Simulation summary

At the HSE06 level, Pd₂Ni₂GeTa (space group P4mm) shows an electronic DOS in a window of about ±0.2 eV centered on the Fermi energy of 0.239 states/eV per atom. According to PET-OMat-S (machine-learned potential), Ni₅PdTe₆Se₂ (space group R3m) has an atomic volume of 21.5 Å³/atom. At the HSE06 level, Al₃CuRh₂ (space group P4/mmm) shows a computed energy band gap of 0.00 eV. According to PBEsol, Cd₂SnCaO₄ (space group P1) (remark: doubtful) has a harmonic mean of the directional hole effective masses of 1.635 m_0. At the DD-RSH-CAM level, scheelite VLuO₄ (biaxially strained by +1.6% in the (001) plane) shows a computed energy band gap of 5.51 eV. As measured, unstrained VLuO4 (I41/amd) has a band gap of 3.8 eV (single crystal). At the LDA level, C₁₈H₁₂N₄ (space group P1̄) (external pressure of 1.5 GPa) shows an average electron effective mass of 0.97 m_0. According to PET-OMat-S (machine-learned potential), Al₂In₃P₅ (space group C2/m) (biaxially strained by -2.4% in the (001) plane) has an E(ε) − E(0) of 10.87 meV per atom and an average in-plane stress (tensile positive) of -3.952 GPa. At the AM05 level, Li₃PSe₄ (space group Pmn2₁) shows an average electron effective mass of 0.69 m_0. At the MACE-MPA-0+D3(BJ) (machine-learned potential) level, SnH₃BCl₅NSi (space group P2₁/m) shows an atomic volume of 21.6 Å³/atom. According to PET-OMAD-S (machine-learned potential), AgNi₄Se₈ (space group F4̄3m) (+1.6% [111] uniaxial strain) has an E(ε) − E(0) of 0.934 meV per atom and a uniaxial stress (+ tensile, − compressive) of 0.960 GPa. At the HSE06 level, NiVSc₂O₆ (space group P2₁/c) shows a magnetic moment per atom of 0.30 Bohr magnetons per atom. According to optPBE-vdW, WLi₂S₄ (space group I4̄2m) has an atomic volume of 25.5 Å³/atom. According to rVV10, PtZrS₄ (space group P2/m) (-1% [001] uniaxial strain) has a computed min. direct gap of 0.829 eV. At the r2SCAN level, BiHg₃I₃ (space group Pm) shows an a of 7.513 Å, a b of 5.134 Å, a unit-cell parameter c of 7.579 Å, a density of 6.928 g/cc, a mean NN distance of 2.854 Å and an angle β between the conventional lattice vectors a and c of 102.3 deg. At the PBEsol level, CuAg₇ (space group P4/mmm) (biaxially strained by +1% in the (110) plane) shows an atomic volume of 16.1 Å³/atom. According to TM, Sr₂CdPBi (space group P2₁/m) (remark: doubtful: the gap is so narrow that the bands may be crossed or inverted) has a computed min. direct gap of 0.113 eV. At the r2SCAN+D3(BJ) level, C₆H₁₀Br₂N₂Pt (space group P2₁/c) (external pressure of 4 GPa) (remark: doubtful: the cell isn't fully relaxed) shows a harmonic mean of the directional hole effective masses of 2.068 m_0. At the v2-sregTM level, Sn₂GeN (space group P6₃/mmc) shows an electronic DOS in a window of about ±0.2 eV centered on the Fermi energy of 0.387 states/eV per atom. At the GFN1-xTB (tight binding) level, InN (space group P6₃/mmc) shows a total-energy difference E − E_R3m of 368.2 meV per atom. According to PBEsol, RhCo₄RuMoTa (space group Amm2) (+3% [100] uniaxial strain) has an atomic volume of 12.5 Å³/atom. According to PET-OMat-S+D3(BJ) (machine-learned potential), AgK₅As₂ (space group R3̄m) (at the lattice parameters of Rb₅AgAs₂) has an arithmetic mean of the Voigt and Reuss shear moduli of 5.99 GPa, an isotropic Young's modulus in the Voigt–Reuss–Hill (VRH) scheme of 15.24 GPa, a stiffness matrix element C11 of 20.89 GPa, a stiffness matrix element C12 of 9.75 GPa, a stiffness matrix element C13 of 1.32 GPa and a stiffness matrix element C33 of 33.99 GPa. According to TASK, Cd₂Ge₃O₈ (space group C2/m) has a computed min. direct gap of 3.539 eV. According to MVS, Pd₂La₃Ge₄ (space group C2/m) (-0.5% [010] uniaxial strain) has an electronic DOS in a window of about ±0.2 eV centered on the Fermi energy of 0.447 states/eV per atom. According to PBEsol, Fe₂Y₄Mg₃ (space group P2/m) has an electronic DOS in a window of about ±0.2 eV centered on the Fermi energy of 1.013 states/eV per atom, an electron spin polarization in an energy window around EF of -20.84 %, an arithmetic mean of the Voigt and Reuss shear moduli of 23.47 GPa, an isotropic Young's modulus in the Voigt–Reuss–Hill (VRH) scheme of 60.48 GPa, a largest single-site spin moment (m_max) of 1.441 Bohr magnetons and a VRH Poisson's ratio of 0.288. At the rSCAN level, CuHS (space group Aem2) shows a computed energy band gap of 0.70 eV. At the r2SCAN level, Mo5RuGe2 (space group P-4m2) shows a ΔHf of -0.08 eV/atom. According to r2SCAN, brookite TiO₂ (space group Pbca) (biaxially strained by +1.5% in the (001) plane) has an average electron effective mass of 1.51 m_0. Measurements on unstrained TiO2 (anatase, I41/amd) find an electron mass of 1 m_e (approximate). At the rVV10 level, C₆H₇NO₃ (space group P2₁/m) shows a ΔHf of -0.35 eV/atom. According to PBEsol, Ba₃O (space group Cmme) has a θD from elastic constants of 109.7 K. At the DD-RSH-CAM level, C₁₂H₄Cl₄S₄ (space group P2₁/c) (external pressure of 1 GPa) shows a computed energy band gap of 4.33 eV. According to r2SCAN, L12 PtFe₃ (biaxially strained by +0.5% in the (111) plane) has a magnetic moment per atom of 2.32 Bohr magnetons per atom. In experiments on unstrained Fe0.75Pt0.25 (Pm-3m), the saturation moment per atom is 2.15 μB. According to HSE06, hexagonal WC (space group P6̄m2) (+1.5% biaxial (112̄0) strain at constant perpendicular cell length) has a computed energy band gap of 0.00 eV. In the lab, unstrained WC (P-6m2) shows a band gap of 0 eV (a metal, no gap).